Computed values

With HSE06, we obtain for VAlAc₂O₆ in Fm-3m a largest atomic moment of 1.49 μB, a magnetisation of 0.00 T and a lead of parallel spins over the best other order of -10 meV per magnetic atom.

With HSE06, we obtain for ordered Sn₀.₅Si₀.₅OF₂ in P-1 a calculated band gap of 5.43 eV.

With r²SCAN, we obtain for WV₄C₄ in P2₁/c a formation energy of -0.52 eV/atom.

Calculations on Au₄Ir₂Zr₃ in C2/m with r²SCAN yield a density of 14.69 g/cm³, a cohesive energy of 5.71 eV/atom and a states at Fermi level of 0.311 per eV per atom.

With HSE06, we obtain for YTe₂ in C2/m a calculated least direct gap of 1.55 eV and a calculated band gap with spin-orbit coupling of 0.71 eV.

With r2SCAN+D4, we obtain for 1T-titanium(IV) selenide in P-3m1 an exfoliation energy of 17.6 meV/Å².

With r²SCAN, we obtain for Zr₆Hf₂C₇ in P4₃32 a magnetic moment of 0.00 μB/atom.

With HSE06, we obtain for CoCu₂SiS₄ in I-42m a calculated band gap of 1.95 eV.

Calculations on Ta₃CdCaTl₃O₁₄ in C2/c with PBEsol yield a volume of 13.1 Å³/atom.

With r²SCAN, we obtain for Si3N4 in C2/m a density of 3.00 g/cm³, an energy above competing phases of 99 meV/atom and a cohesive energy of 5.92 eV/atom. In experiments on Si3N4 (hexagonal), the density is 3180 kg/m³ and the cohesive energy is 5.93 eV per atom (atomization energy from thermochemical data at 298 K).

Calculations on olivine-type calcium thiosilicate with an estimate of Ce³⁺'s light (PBEsol ΔSCF and a learned potential's force constants, scaled to measurement) yield an estimated energy of Ce³⁺'s 5d-4f emission of 2.42 eV.

Calculations on Sn₂GeO₆ in Pnnm with r²SCAN yield a formation energy of -1.81 eV/atom.

With DD-RSH-CAM with spin-orbit coupling, we obtain for NbRb₃TeS₃ in Pnma a calculated band gap of 3.93 eV.

With r2SCAN0, we obtain for Sr16Zr7TeO32 in P1 a magnetic moment of 0.00 μB/atom.

With HSE06, we obtain for scandium pyrosilicate in P-1 a calculated band gap of 5.91 eV.

Calculations on MoCa₃O₆ in R3 with r²SCAN yield a density of 3.91 g/cm³, an energy above competing phases of 28 meV/atom and a cohesive energy of 5.81 eV/atom.

Calculations on a (001) slab of Mg₄As₂O in Pnma with r2SCAN+rVV10 yield a surface energy of 1.04 J/m2.

Calculations on a (11-20) slab of SnY₃N in P6₃/mmc with r²SCAN yield a surface energy of 1.05 J/m2.

Calculations on ordered K₁.₇₅Na₀.₂₅Sn₂O₃ in R32 with HSE06 yield a magnetic moment of 0.00 μB/atom.

Calculations on TiMnO₄ in P2₁/c with r2SCAN+U yield a shear modulus of 123 GPa and a Young's modulus of 315 GPa.

With r²SCAN, we obtain for the (100) surface of YNi4In in F-43m (remark: on (100), with the saddle 0.29 eV below the gas) a barrier to splitting gaseous NH3 in r2SCAN of 0.00 eV.

Calculations on a (01-11) slab of HfScN₂ in P-3m1 with r²SCAN yield a surface energy of 1.87 J/m2.

With r²SCAN, we obtain for Rb2TeBrClF4 in P-1 a shear modulus of 6 GPa and a Young's modulus of 16 GPa.

With HSE06, we obtain for NbTa₉CoCa₈Tl₃RbSbO₃₉ in P1 a calculated band gap of 3.15 eV.

Calculations on CoZn₃Se₄ in Pmc2₁ with r²SCAN yield a volume of 22.4 Å³/atom.

With r2SCAN+U, we obtain for a neutral O vacancy defect in ordered Sr₂FeW₀.₂Mo₀.₈O₆ in P-1 a change of the net moment by a vacancy of -2 μB.

With r2SCAN+rVV10, we obtain for a (10-14) slab of AlBi₂YSr₄O₁₂ in R-3 (remark: from the mean of two faces 1.2 eV apart) a semilocal electron affinity of 3.01 eV and a semilocal ionisation energy of 5.20 eV.

Calculations on a (0001) slab of Pt₄Re₃ in P6₃/m with r²SCAN yield a work function of 5.40 eV.

With r²SCAN, we obtain for Os₂Sc₃SrGe in P4/nmm a bulk modulus of 86 GPa.

Calculations on antiperovskite BiMg₃N with HSE06 yield a calculated least direct gap of 1.49 eV and a calculated band gap with spin-orbit coupling of 0.81 eV.

With r²SCAN, we obtain for a (10-11) slab of Hf₂AlCuN₄ in P3m1 (remark: may be polar) a surface energy of 1.95 J/m2.

Calculations on zinc iodate in P2₁ with PBE0 yield a calculated least direct gap of 5.70 eV, a calculated band gap with spin-orbit coupling of 5.61 eV, a density of 5.00 g/cm³ and an energy above competing phases of -91 meV/atom. Measurements on Zn(IO3)2 (P21) find a band gap of 3.9 eV (powder, optical absorption edge). Measurements on Zn(IO3)2 (phase not stated) find a density of 5.063 g/cm³ (278 K).